Simulation summary

compound; space group; system; method; remark; result; lab value
(001)-oriented Sc5Co2 surface; C2/c, #15; 15.8 Å film; r2SCAN+rVV10; -; N(E) within ~0.2 eV of E_F 1.025 states/eV per atom; -
Au2CuPbTe4; Fmm2, #42; -; GAM; -; N(E) within ~0.4 eV of E_F 0.556 states/eV per atom; -
Ca3SnF2; Cmcm; Cd substituting for Ca (4-fold site), 1 in 12; HSE; doubtful: it includes the strain energy of another functional's geometry; substitution energy 2.40 eV; -
CsRbLiSb; P2_1/m, #11; -; PET-MAD-S 1.6+D3(BJ) (machine-learned potential); -; K_0 14 GPa; -
δ-Al3Ni2; -; antimony replacing aluminum (Sb_Al) (6-fold site), 1 in 18; PBEsol+DMFT; -; "long-time d-shell moment in the paramagnet (maximum over sites) 0.019 μ_B; max. instantaneous d moment 0.940 μ_B"; -
(100)-oriented La2Rh2Pd surface; P4/mbm, #127; 7.4 Å film; GGA-PBEsol; -; E_surf 1.30 J/m2; -
Sc3NiAl5; P-62m, #189; -; GGA-PBEsol; -; "N(E) within ~0.2 eV of E_F 0.363 states/eV per atom; Hill shear modulus 69.46 GPa; Young's modulus (Voigt–Reuss–Hill average) 168.2 GPa; single-crystal elastic constant C11 177.5 GPa; single-crystal elastic constant C12 51.75 GPa; single-crystal elastic constant C13 65.81 GPa"; -
Cu2CdGeSSe3; Cm; -; PET-OMat-S (machine-learned potential); without LO-TO splitting; maximum zone-center phonon frequency (no LO-TO splitting) 315 cm^-1; -
Hf6Zr2C4N; C2/m; -; r²SCAN; -; computed energy gap 0.00 eV; -
V4CuAgGa2; Pm, #6; -; r2SCAN+D3(BJ); -; formation energy from the elements -0.06 eV/atom; -
wurtzite AlSb; P6_3mc, #186; -; r²SCAN; -; "Hill shear modulus 31.91 GPa; Young's modulus (Voigt–Reuss–Hill average) 80.41 GPa; single-crystal elastic constant C11 102.6 GPa; single-crystal elastic constant C12 37.41 GPa; single-crystal elastic constant C13 25.73 GPa; single-crystal elastic constant C33 119.8 GPa"; "AlSb (F-43m): shear modulus = 31.9 GPa; AlSb (zincblende, F-43m): Young's modulus = 79.4 GPa (isotropic polycrystal average)"
Hf2Te3; R-3, #148; neutral hafnium vacancy (V_Hf) (8-fold site), 30-atom cell; r²SCAN; -; N(E) within ~0.4 eV of E_F 0.407 states/eV per atom; -
2H-ScCuO2; P6_3/mmc, #194; gadolinium replacing scandium (Gd_Sc), 1 in 8; PBEsol+SOC; -; "net spin magnetization integrated over the cell 6.954 μ_B; maximum site-projected spin moment 6.701 μ_B; magnitude of the largest atomic orbital magnetic moment 0.023 μ_B"; -
TiSe2S; P2_1/m, #11; -; HSE06+D3; -; "ρ_calc 4.821 g/cm3; ⟨d_NN⟩ 2.346 Å; lattice constant a 5.131 Å; unit-cell parameter b 3.491 Å; length of lattice vector c 9.239 Å; β (conventional cell) 98.10 deg"; -
(11-20)-oriented SrPtPdO6 surface; P312, #149; 10.4 Å film; GGA-PBEsol; -; computed energy gap 0.00 eV; -
K2TiNbO6; P4mm, #99; manganese replacing titanium (Mn_Ti), 1 in 4; r2SCAN-L; -; "N(E) within ~0.4 eV of E_F 0.201 states/eV per atom; DOS spin polarization near E_F -17.69 %; net spin magnetization integrated over the cell 2.533 μ_B; maximum site-projected spin moment 0.736 μ_B"; -